Simulation summary

## Mg2CdZnO4 in P-42m
PBEsol+U results
bulk modulus: 120 GPa

## TiIr in Cmcm
DFT (PBEsol) results
volume: 15 Å³/atom
expt.: TiIr (P4/mmm): volume = 15.21 Å³/atom (diffraction)

## Al₄PtRh₃ in No. 123
HSE06 hybrid DFT results
calculated band gap: 0.0 eV

## Cu₂SrGeSi in No. 107
r2SCAN+D3(BJ) results
calculated band gap: 0.0 eV